DFT results

Experiment gives P (Cmce) at ambient pressure a volume of 19.03 Å³/atom (293 K, diffraction). LDA predicts that P (Pa-3, no. 205) (at p = 3 GPa) has a volume of 14 Å³ per atom.
PET-OMat-S (machine-learned potential) gives ThFe2Si2 (I4/mmm, no. 139) a volume of 16 Å³ per atom.
r2SCAN predicts that NiAuIn4 (P4/mmm, no. 123) has a volume of 22 Å³ per atom.
PBEsol+D3 gives CaOF (C2/m, no. 12) a volume of 13 Å³ per atom.
r2SCAN gives Cu4Hg2SiGeS4Se4 (P1, no. 1) (at p = 4 GPa) a volume of 20 Å³ per atom.
PBEsol gives CaAl2S4 (I422, no. 97) (uniaxial [100] strain of -1.6%) a volume of 21 Å³ per atom.
r2SCAN+D3(BJ) predicts that AsS2 (C2/m, no. 12) has a volume of 21 Å³ per atom.
Measurements on C26H20N2O4S4 (C2/c) find a volume of 11.32 Å³/atom (293 K, diffraction). r2SCAN+D3(BJ) predicts that C26H20N2O4S4 (C2/c) has a volume of 11 Å³ per atom.
PET-OMAD-S (machine-learned potential) gives TiNb2WC4 (R3m) a volume of 11 Å³ per atom.
SevenNet-0 (machine-learned potential) gives Zn2GeVP4 (I-4, no. 82) a volume of 21 Å³ per atom.
PBEsol predicts that ZrPdCuIn (F-43m, no. 216) has a volume of 17 Å³ per atom.
optPBE-vdW predicts that AgSe2O5 (C2/c, no. 15) (biaxially strained by -4.5% in the (001) plane) has a volume of 16 Å³ per atom.
rSCAN gives MgLa3Ru (Pm-3m, no. 221) a volume of 34 Å³ per atom.
PBEsol+U predicts that ZnTiCl6 (Fm-3m, no. 225) has a volume of 26 Å³ per atom.
SevenNet-l3i5 (machine-learned potential) gives Cs3KRb2S6 (Imm2, no. 44) a volume of 41 Å³ per atom.
SevenNet-l3i5 (machine-learned potential) gives Ir6Al5Si (Cmmm, no. 65) a volume of 14 Å³ per atom.
PET-MAD-S 1.6 (machine-learned potential) predicts that LiAgIn2Se4 (I-4, no. 82) (biaxially strained by -1% in the (100) plane) has a volume of 27 Å³ per atom.
vdW-DF2 predicts that CoTeBr (P3m1, no. 156) has a volume of 26 Å³ per atom.
PET-OMat-S (machine-learned potential) predicts that Cu2Al3 (P-3m1, no. 164) (biaxially strained by -0.8% in the (10-10) plane) has a volume of 15 Å³ per atom.
WC predicts that Ti3NbCu2 (P4/mmm) has a volume of 15 Å³ per atom.
PBEsol gives Pb2Sn2HgS5 (Cm) (Cm order with 38% unlike pairs) a volume of 25 Å³ per atom.
SevenNet-0 (machine-learned potential) predicts that DyGaH4F2 (I4/mmm, no. 139) has a volume of 15 Å³ per atom.
PBEsol gives Au9ZnGa2 (P4/mmm) a volume of 17 Å³ per atom.
MACE-MPA-0+D3(BJ) (machine-learned potential) gives C5H4N2S2 (P2_1/m, no. 11) a volume of 13 Å³ per atom.